First-principles data

Calculations on Li2Ba3Zr(PO4)4 (P-3) with DFT (r2SCAN) yield a dS/dΩ of the strongest Raman line with ω > 50 cm⁻¹ of 52.0 10⁻⁹ per cm and steradian, a combined scattering efficiency of all Raman peaks above 50 cm⁻¹ (longitudinal optical phonons omitted) of 284.8 10⁻⁹ per cm and steradian and a fraction of the total integrated Raman intensity in the strongest peak of 18 %.
Calculations on NaSrHgBi (P42/mmc, No. 131) with r²SCAN+rVV10 yield a formation energy from the elements of -0.69 eV atom⁻¹.
With the static χ⁽²⁾, static, by perturbation theory, we obtain for CsSbS2 (C2/c, No. 15) a maximum co-polarised NLO coefficient d in the static limit of 0.00 pm/V and a static powder d_eff of 0.00 pm/V.
With hybrid DFT (HSE06), we obtain for TaReTe (F-43m) a computed band gap Eg of 0.00 eV.
Calculations on the (10-1) surface of LaSc3Te6 (C2/m) with DFT (r2SCAN) yield an E_surf of 0.36 J/m2.
Calculations on paraelectric lithium tantalate with r²SCANh, of the electrons alone, at long wavelengths yield a refractive index anisotropy (Δn) of 0.078 and a n of 2.152. Measurements on LiTaO3 (R3c) find a size of the birefringence of 0.002 (stoichiometric composition) and a refractive index of 2.18 (at 633 nm, zero field).
With r²SCAN+rVV10, we obtain for Tl4Ge8S3 (P-3m1, No. 164) a computed band gap Eg of 0.39 eV.
Calculations on KMoOCl5 (C2/m, No. 12) with hybrid DFT (HSE06) yield a computed band gap Eg of 1.55 eV.
With DFT (r2SCAN), we obtain for ordered Hf0.75Zr0.25C (Cmmm, No. 65) a shear modulus of elasticity of 190 GPa and a Young's modulus (Y) of 451 GPa.
With Boltzmann equation in r²SCAN, we obtain for K4ZrTe4 (P21/c, No. 14) (temperature: 300) a mean relative phonon linewidth at room temperature (r2SCAN) of 12.4 %.
With r²SCAN+rVV10, we obtain for copper chromium disulfide (P3m1, No. 156) a computed band gap Eg of 0.70 eV. In experiments on CuCrS2 (R3m), the band gap is 0.83 eV (nanostructure, UV-vis-NIR absorption).
With hybrid DFT (HSE06), we obtain for aluminum nitride (temperature: 300) a HSE06 lattice thermal conductivity κ_lat in the c direction at room temperature from the phonon Boltzmann equation of 312.13 W/m-K. In experiments on it, the thermal conductivity is 180 W/(m K) (substrate ceramic).
Calculations on the (150) surface of Mo3B4 (Immm) with DFT (PBEsol) yield an electron work function of 4.95 eV.
Calculations on TiNbO4 (P-1, No. 2) with r²SCAN+U yield a largest atom-resolved magnetic moment of 0.66 μ_B, a saturation magnetisation μ_0M_s of 0.00 T and a magnetic energy difference ΔE = E_other − EFM (lowest-energy other order) of -12.3 meV per magnetic atom.
With DFT (r2SCAN), we obtain for InS (Immm) a mass density of 4.59 g/cm^3, an energy above the lowest-energy combination of other phases of 11 meV/atom and a cohesive energy of 3.37 eV atom⁻¹. As measured, InS (Pnnm) has a density of 5.18 g/cm³.
With hybrid DFT (HSE06), we obtain for calcium magnesium nitride (P-3m1, No. 164) a computed min. direct gap of 3.27 eV, a mass density of 2.97 g/cm^3 and an energy above the lowest-energy combination of other phases of -46 meV/atom. As measured, it has a band gap of 3.2 eV (trigonal P-3m1, powder, 300 K, diffuse reflectance).
Calculations on V2BrClF4 (P2/m) with r²SCAN+U+rVV10 yield a V/N of 17.5 Å³ per atom.
Calculations on MgAuGa (P4/nmm) with DFT (r2SCAN) yield a formation energy from the elements of -0.36 eV atom⁻¹.
With hybrid DFT (HSE06), we obtain for strontium gallate (P21/c, No. 14) a V/N of 14.5 Å³ per atom. Experimentally, it has a volume of 14.42 Å³/atom (diffraction).
With hybrid DFT (HSE06), we obtain for Be3PoTe2 (P3m1, No. 156) (temperature: 300) a HSE06 BTE lattice thermal conductivity κL in the best-conducting direction at room temperature of 52.93 W/m-K, a directionally averaged lattice thermal conductivity κL of the isotopically pure crystal at room temperature from the HSE06 phonon BTE of 64.65 W/m-K, a Γ_4ph/Γ_total of heat-carrying modes (300 K, BTE, HSE06) of 8.8 %, a mean free path above which phonons carry half of the heat at room temperature (Boltzmann transport, HSE06) of 143.4 nm, a κL along a at room temperature (HSE06, BTE) of 52.93 W/m-K and a lattice thermal conductivity κb at room temperature from HSE06 BTE calculations of 52.93 W/m-K.
Calculations on MnPtSb (F-43m) with DFT (r2SCAN) yield a largest atom-resolved magnetic moment of 4.12 μ_B, a saturation magnetisation μ_0M_s of 0.81 T, a modulus of the electron spin polarization P(EF) of 43 % and a magnetic energy difference ΔE = E_other − EFM (lowest-energy other order) of 125 meV per magnetic atom. In experiments on MnPtSb (F-43m), the ordered moment is 4.02 μB (half-Heusler, for Mn, spin moment only, XMCD sum rules) and the saturation magnetisation is 0.691 T (bulk value, approximate).
With Boltzmann equation in r²SCAN, we obtain for Au3Ge2Si3P6 (I-43m) (temperature: 300) a mean fractional phonon linewidth at room temperature from r²SCAN Boltzmann transport calculations of 10.45 %.
With DFT (PBEsol), we obtain for Ba3Bi4O12 (Im-3, No. 204) a bulk modulus B0 of 116 GPa.
Calculations on Ti2Nb3Co4CuGe5 (Pnma, No. 62) with DFT (r2SCAN) yield a V/N of 14.0 Å³ per atom.
Calculations on K2Ge2O3 (I213) (carriers: both) with PBEsol, with HSE06's band energies yield a best-axis electron mobility from a full-matrix-element calculation of 32 cm2/V·s, an electron weighted mobility μw (mobility × DOS mass^(3/2)) of 70 cm2/V·s, a momentum relaxation time τm of electrons of 22 fs, an n-type Seebeck coefficient magnitude predicted by that model for 10¹⁸ carriers/cm³ of 490 uV/K, an acoustic-phonon resistivity share ρac/ρ for electrons (nearest 5%) of 5 % and an n-type density-of-states effective mass from HSE06 bands of 1.70 m_0.
With DFT (r2SCAN), we obtain for the (001) surface of Li4Cu2O (P4/nmm) an E_surf of 0.69 J/m2.
Calculations on wurtzite AlSb (P63mc) with r²SCAN+rVV10, Reuss's bound at 300 K yield a bulk modulus in the Reuss approximation at room temperature from the r2SCAN meta-GGA of 56.1 GPa. As measured, AlSb (zincblende, F-43m) has a bulk modulus of 57 GPa (EDXD).
Calculations on TiVGeSi3 (P3112, No. 151) with DFT (r2SCAN) yield a formation energy from the elements of -0.41 eV atom⁻¹.
Calculations on orthoferrite SmFeO3 with r²SCAN+U yield a formation energy from the elements of -2.84 eV atom⁻¹. In the lab, it shows a formation enthalpy of -1355 kJ/mol (298.15 K, solid-state electrochemical cells and DSC).
With r²SCAN+rVV10, we obtain for the (001) surface of InGa3S4 (Cmce) an E_surf of 0.13 J/m2.
Calculations on Be6B2S (021) (Immm, No. 71) with DFT (r2SCAN) yield an E_surf of 1.16 J/m2.
With DFT (r2SCAN), we obtain for Sc3TiB8 (P6/mmm, No. 191) a mass density of 3.86 g/cm^3, an energy above the lowest-energy combination of other phases of 12 meV/atom, a cohesive energy of 6.47 eV atom⁻¹ and a density of states at the Fermi level of 0.26 per eV per atom.